Computed values

## Sc2InAlN4 (C2/m)
PBEsol on HSE06 bands+SOC results
remark: doubtful
isotropically averaged hole mobility (T = 300 K): 82.21 cm2/V·s
μp (⊥ stress, avg., 300 K): 47.24 cm2/V·s

## SrCu2SiSe2Te2 (C2)
HSE results
atomic volume: 26.3 Å3/atom

## LiGaSe2 (I-42d)
TASK results
effective mass of electrons: 0.44 m_0

## PtZn2 (P-3m1), in the unit cell of PtAu2
CHGNet 0.3.0 (machine-learned potential) results
remark: without LO-TO splitting
maximum zone-center phonon frequency (no LO-TO splitting): 150 cm-1

## Sc2HfSnC (P4/mmm)
PET-OMAD-S (machine-learned potential) results
remark: without LO-TO splitting
maximum zone-center phonon frequency (no LO-TO splitting): 576 cm-1

## CuAgMnSiTe4 (I-4), on the lattice of CuAgHgSiTe4
r²SCAN results
max. atomic spin moment ms: 4.558 μ_B

## Hf2GeS4Se2 (Cm)
rVV10 results
remark: without LO-TO splitting
maximum zone-center phonon frequency (no LO-TO splitting): 340 cm-1

## ordered LiSn0.5Ge0.5SeS (Cm)
SevenNet-l3i5 (machine-learned potential) results
atomic volume: 24.0 Å3/atom

## YGaO3 (R3c)
DFT-LDA results
hole eff. mass (directional harmonic avg.): 2.388 m_0
polycrystalline shear modulus in the Voigt-Reuss-Hill approximation: 75.77 GPa
modulus of elasticity (Hill average): 198.9 GPa
highest Γ-point phonon frequency of the simulation cell: 720.8 cm-1
mixing energy relative to Ga2O3 and Y2O3 in the R-3c structure: 1.351 meV per atom
Poisson's ratio from the Hill-averaged bulk and shear moduli: 0.312

## MgSc2Au (Fm-3m)
PET-OMAD-S (machine-learned potential) results
formation energy per atom: -0.44 eV/atom

## PtSeTe (P-3m1)
optB88-vdW results
DOS within ~0.2 eV of EF: 0.390 states/eV per atom

## Sb4Se3 (R-3m), -2% uniaxial strain along [1-100]
optPBE-vdW results
lowest q = 0 optical phonon frequency ν_opt (minus sign if imaginary): 25.33 cm-1

## BaIr2Cu (R3m), -3.6% equibiaxial strain in (0001)
r²SCAN results
theoretical energy gap: 0.00 eV

## Au5Al3 (Cmmm)
r²SCAN results
formation energy per atom: -0.24 eV/atom

## Ca2HgF6 (Immm), +2.4% equibiaxial strain in (001)
HSE results
theoretical energy gap: 5.11 eV

## GdPt5Al2 (I4/mmm)
GGA-PBEsol results
elastic constant C13: 158.2 GPa
elastic constant C33: 259.2 GPa
elastic constant C44: 87.87 GPa
max. atomic spin moment ms: 6.961 μ_B
Poisson's ratio from the Hill-averaged bulk and shear moduli: 0.333
polycrystalline longitudinal sound velocity: 4.293 km/s

## Ni4SnSiO8 (F-43m), at 8 GPa
DD-r2SCANH results
magnetic moment: 0.57 μB/atom

## GaAl2Sb3 (P3m1)
HSE results
theoretical minimum vertical band gap: 1.195 eV

## SrPdAuSi2 (I-4m2), ε_[110] = +2.4%, uniaxial
r²SCAN results
atomic volume: 19.3 Å3/atom

## ordered Mg0.5Zn0.5Y2ScN (I4/mmm)
r²SCAN results
DOS within ~0.4 eV of EF: 0.586 states/eV per atom
highest Γ-point phonon frequency of the simulation cell: 496.0 cm-1

## Be2ZnSSe2 (Cmc21)
r2SCAN+rVV10 results
theoretical energy gap: 3.60 eV

## chalcopyrite CuBSe2 (I-42d), -3% equibiaxial strain in (100)
PET-OMat-S (machine-learned potential) results
strain energy: 13.68 meV per atom
⟨σ∥⟩ (tension positive): -4.293 GPa

## ZnGa2Se4 (P-42m), in the unit cell of ZnIn2Se4
HSE results
theoretical minimum vertical band gap: 1.553 eV
lab value: unstrained ZnGa2Se4 (defective stannite, I-42m): band gap = 2.32 eV (single crystal, 298 K, optical absorption)

## MgSnF6 (Fm-3m), at 8 GPa
LC-ωPBE results
theoretical energy gap: 14.04 eV

## BaCaCdP2 (Cmc21)
M11 results
theoretical minimum vertical band gap: 6.028 eV

## Pd2P (Fm-3m)
HSE results
formation energy per atom: -0.53 eV/atom

## ordered Hg0.25Mg0.25Zn0.5Se0.25Te0.75 (Pm)
GGA-PBEsol results
formation energy per atom: -0.46 eV/atom

## Ti4CuZn (P4/mmm)
DFT-LDA results
DOS within ~0.2 eV of EF: 0.921 states/eV per atom

## Ca4Co (Pm-3m)
PET-OMat-S (machine-learned potential) results
remark: without LO-TO splitting
maximum zone-center phonon frequency (no LO-TO splitting): 203 cm-1

## Si6CSn2Ge3 (C2), -0.8% equibiaxial strain in (001)
r²SCAN results
maximum first-shell bond length around germanium: 2.524 angstrom
lattice strain Δd/d0 of the (001) planes: 0.471 %

## CdZn2SeTeS (Cm)
PET-OMat-S (machine-learned potential) results
lowest q = 0 optical phonon frequency ν_opt (minus sign if imaginary): 29.64 cm-1

## ordered LiIn0.5Ga0.5S1.5Se0.5 (P1)
DFT-LDA results
formation energy per atom: -1.02 eV/atom